First-principles data

| Compound | Symmetry | Method | Remark | Mean atomic volume [A^3/atom] | experiment |
|---|---|---|---|---|---|
| LaScNi2Si2 | P-3m1 | r2SCAN | - | 17.5 | - |
| LaRh2P2 | I4/mmm | r2SCAN | - | 17.0 | - |
| Co2Pt3NiCu2 | P-1 | MACE-MPA-0 (machine-learned potential) | - | 13.3 | - |
| Mg3ZnLa4Sn4 | C2/m | PET-OMat-S (machine-learned potential) | - | 28.4 | - |
| La2Cu2Ga | Immm | MACE-MPA-0 (machine-learned potential) | doubtful: it relaxed to a cell whose proportions differ from the given one's by over 8% | 22.3 | - |
| Zr4Ta2Si5 | C2/m | r2SCAN | - | 19.8 | - |
| Pd6AgAlGa | Fmm2 | MACE-MPA-0 (machine-learned potential) | - | 15.3 | - |
| TaCl3Br | C2/m | LDA | doubtful: it relaxed to a cell whose proportions differ from the given one's by over 8% | 22.3 | - |
| Nb3B2 | P4/mbm | r2SCAN | - | 12.7 | - |
| W4IrRh3Ni16 | P-43m | r2SCAN | - | 11.6 | - |
| CdSbO3 | R3 | PBEsol | - | 13.5 | - |
| La4N2O3 | C2/m | r2SCAN+rVV10 | - | 19.1 | - |
| Mg2ZnN2 | I4/mmm | r2SCAN | - | 11.9 | - |
| La4Ru4SnGeSi2 | I4mm | HSE12 | - | 22.5 | - |
| La2Au2CuPt3 | Cm | PBEsol | - | 19.9 | - |
| BaPdZnAl | R3m | r2SCAN+SOC | - | 24.9 | - |
| TaMnNiRh5 | Pmmm | BEEF-vdW | - | 14.2 | - |
| La2Pd6Al | R-3m | PBEsol | - | 18.6 | - |
| MoW3S4Se4 | Pm | HSE06+D3 | - | 19.1 | - |
| BaAgCuAs2 | P4/nmm | HSE06 | - | 21.5 | - |
| Hf2V3Mo2 | C2/m | PET-MAD-S 1.6 (machine-learned potential) | - | 16.3 | - |
| CePtBi | F-43m | MS1 | - | 26.3 | - |
| Ta3N5 | Cmcm | r2SCAN | - | 12.8 | volume = 12.82 Å³/atom (diffraction) |
| Ag2Cu2Cd2SnGeSe8 | C2 | r2SCAN | - | 25.5 | - |
| stage-2 LiC12 | - | rev-vdW-DF2 | - | 8.5 | - |
| Zr4Au4AlGa3 | P-43m | r2SCAN | - | 20.6 | - |
| PtNiAuGa | P4mm | PET-OMat-S (machine-learned potential) | - | 14.6 | - |
| Ca4Cu2S3O3 | C2 | r2SCAN | - | 17.0 | - |
| Ag2Cd4InGaSe8 | Amm2 | PET-OMat-S (machine-learned potential) | - | 28.6 | - |
| Li2TlAsSe4 | I-42m | SCAN0 | - | 25.4 | - |
| Hf2B3 | Cmcm | r2SCAN | - | 11.1 | - |
| LaY5Ni4Au4 | P1 | PBEsol | - | 20.8 | - |